Calculated properties

We ran PBEsol on rhombohedral SnZnSe2 (R-3m) and found that its formation energy from the elements is -0.40 eV/atom.

When hexagonal ordered Ba0.5Sr0.5PtO3 (P-6m2) is calculated with HSE06@PBE, the calculated direct gap Eg,dir is 3.636 eV.

When tetragonal ordered Ta0.5Nb0.5 (P4/nmm) is calculated with PET-OMAD-S (machine-learned potential), the V/N is 17.6 Å³ per atom.

We ran PBE on Tl3PBr6 (Fm-3m) (at 0.5 GPa) and found that its V/N is 35.1 Å³ per atom.

We ran PBE+D2 on rhombohedral Ga2NP (R3m) and found that its electronic DOS in a window of about ±0.2 eV centered on the Fermi energy is 0.078 states/eV per atom.

When BaSrIn4As4 (P-3m1) is calculated with PBEsol, the calculated band gap is 0.00 eV.

When an isolated sheet of PdTa2S4Se2 (+1% biaxial strain in its plane) is calculated with PET-OMAD-S (machine-learned potential), the total energy per atom referenced to zero strain is 2.123 meV per atom and the mean in-plane stress (σxx + σyy)/2 (negative in compression) is 1.003 N/m.

When C (Fd-3m) is calculated with r2SCAN+rVV10, the Voigt-Reuss-Hill Poisson ratio ν_VRH is 0.069, the Vickers hardness HV from an empirical formula is 83.03 GPa, the longitudinal acoustic velocity (polycrystalline average) is 18.32 km s⁻¹, the vt (polycrystal) is 12.47 km s⁻¹ and the elastic-constant Debye temperature TD is 2274 K. In the lab, it shows a Poisson's ratio of 0.07 (diamond, indenter), a Vickers hardness of 98.655 GPa (diamond, 298 K), a longitudinal speed of sound of 18 km/s (diamond, 293 K), a transverse speed of sound of 12.304 km/s (cubic, 0 K) and a Debye temperature of 2250 K (compiled low-temperature limit).

We ran SevenNet-0 (machine-learned potential) on orthorhombic Ir2NiRuAl4 (Cmmm) and found that its formation energy from the elements is -0.86 eV/atom.

When hexagonal InAlTe3 (P63/mmc) is calculated with revPBE+D3(BJ), the V/N is 30.4 Å³ per atom.

When ZrNbCN (P4/mmm) is calculated with PET-MAD-S 1.6 (machine-learned potential), the minimum optical phonon frequency ω_min at the Γ point (imaginary modes negative) is 169.2 cm-1.

When LiF (lithium fluoride) is calculated with MACE-MPA-0+D3(BJ) (machine-learned potential), the V/N is 8.2 Å³ per atom. When it is measured, the volume is 8.17 Å³/atom (diffraction).